Simulation summary

formula  symmetry  measured  theory  volume [Å³ per atom]
NbGe$_{2}$ (niobium digermanide)  #139  -  rev-vdW-DF2  16.3
double perovskite barium zinc tungstate  -  volume 13.37 Å³/atom (diffraction)  HISS+SOC  13.2